Calculated properties

TaW3 [Fm-3m]
functional: PBEsol
N(E) within ~0.2 eV of E_F: 0.388 states/eV per atom
Fermi velocity averaged over the Fermi surface: 7.756 10⁵ m/s

Ti2NbN3 [I4/mmm, #139], (001) biaxial strain, ε = +2.25%
functional: LDA
N(E) within ~0.2 eV of E_F: 0.441 states/eV per atom
ΔE vs. the undeformed cell: 21.56 meV atom⁻¹
avg. in-plane stress (+ = tension): 15.40 GPa

YAlN2 [P-6m2, #187]
functional: r2SCAN
electron effective mass m*: 0.17 m_e

CaLiNiP2 [I-4m2, #119]
functional: BLYP
ΔH_f: -0.9 eV/atom

Au5Cu3Sn8 [P2/m, #10], +1% axial strain in the [001] direction
functional: PET-MAD-S 1.6 (machine-learned potential)
average volume per atom: 21 Å³ per atom

IrCuAl [C2/m], at 2 GPa
functional: r2SCAN
lattice parameter along the a axis: 8.678 Å
b-axis lattice constant: 4.201 Å
unit-cell edge length c: 5.005 Å
crystal density: 11.97 g/cm³
mean distance to the closest neighbouring atom: 2.496 Å
shortest Ir nearest-neighbour distance: 2.499 Å

TaWS2Se2 [P3m1, #156], (0001) biaxial strain, ε = +1.5%
functional: r²SCAN+rVV10
N(E) within ~0.4 eV of E_F: 0.325 states/eV per atom

NaSrIn3P4 [P-43m], +3% biaxial strain in the (001) plane
functional: LDA
computed bandgap: 0.0 eV

cubic GeTe [Fm-3m]
functional: PBEsol
polycrystalline Poisson's ratio ν (Hill average): 0.178
polycrystalline longitudinal sound velocity: 4.298 km s⁻¹
polycrystalline shear wave velocity: 2.689 km s⁻¹
Debye temperature derived from elastic moduli: 299.4 K
experiment: GeTe (R3m): Poisson's ratio 0.27 (resonant ultrasound spectroscopy at room temperature), longitudinal speed of sound 3.3 km/s (polycrystal, resonant ultrasound spectroscopy); GeTe (rhombohedral, R3m): transverse speed of sound 1.959 km/s (ceramic, 300 K, ultrasonic flaw detector); GeTe (trigonal, distorted NaCl, R3m): Debye temperature 205 K (calorimetric, three-dimensional Debye fit, 50 K to room temperature)

NiCu3 [Pmm2]
functional: PBEsol
N(E) within ~0.2 eV of E_F: 0.542 states/eV per atom
intraband plasma frequency ω_p (isotropic average): 5.816 eV
orientationally averaged ρλ figure of merit: 8.046 10⁻¹⁶ Ω m²

LaBiGa2O6 [P4/mmm, #123]
functional: mBJ
remark: doubtful
directionally averaged hole effective mass (harmonic mean): 1.436 m_e

Heusler AuCuZn2
functional: PBE
N(E) within ~0.2 eV of E_F: 0.245 states/eV per atom
Fermi velocity averaged over the Fermi surface: 13.63 10⁵ m/s

zirconia [P42/nmc, #137]
functional: GW (G₀W₀@PBE)
computed bandgap: 5.5 eV
experiment: band gap 5.8 eV (tetragonal)

SnGeS2 [Pmc21, #26]
functional: rev-vdW-DF2
electron effective mass m*: 0.31 m_e

BHfN2Cl [I-4m2, #119]
functional: PBEsol
C13: 101.6 GPa
C33: 307.0 GPa
C44: 14.02 GPa
polycrystalline Poisson's ratio ν (Hill average): 0.403
polycrystalline longitudinal sound velocity: 5.529 km s⁻¹
polycrystalline shear wave velocity: 2.231 km s⁻¹

GeTiN2 [R-3m, #166], under 15 GPa
functional: r2SCAN
Fermi velocity averaged over the Fermi surface: 3.181 10⁵ m/s

MgCdO2 [P4/nmm, #129]
functional: mBJ
directionally averaged hole effective mass (harmonic mean): 0.886 m_e

AuAg3In2 [P-6m2, #187], (0001) biaxial strain, ε = +1.2%
functional: PBEsol
N(E) within ~0.2 eV of E_F: 0.223 states/eV per atom
ΔE vs. the undeformed cell: 3.436 meV atom⁻¹
avg. in-plane stress (+ = tension): 2.619 GPa

HfPtSi [F-43m, #216]
functional: PBEsol
remark: without LO-TO splitting
highest Γ-point phonon frequency: 264 cm⁻¹

Cu2NCl [C2]
functional: PET-OMat-S (machine-learned potential)
ΔH_f: 0.2 eV/atom

Sn7Ge2Si7 [P3m1, #156]
functional: r²SCAN+rVV10
N(E) within ~0.4 eV of E_F: 0.140 states/eV per atom

CSi7 [I-42m, #121]
functional: GFN1-xTB (tight binding)
Debye temperature derived from elastic moduli: 617.0 K

MgSnSSe [P-6m2], at 6 GPa
functional: rev-vdW-DF2
lattice parameter along the a axis: 3.891 Å
unit-cell edge length c: 15.72 Å
crystal density: 4.094 g/cm³
mean distance to the closest neighbouring atom: 2.486 Å
shortest Mg nearest-neighbour distance: 2.287 Å
longest Mg bond length in the first coordination shell: 2.287 Å

Bi2In2SeTe5, nanosheet
functional: PBEsol
remark: doubtful
electron effective mass m*: 0.31 m_e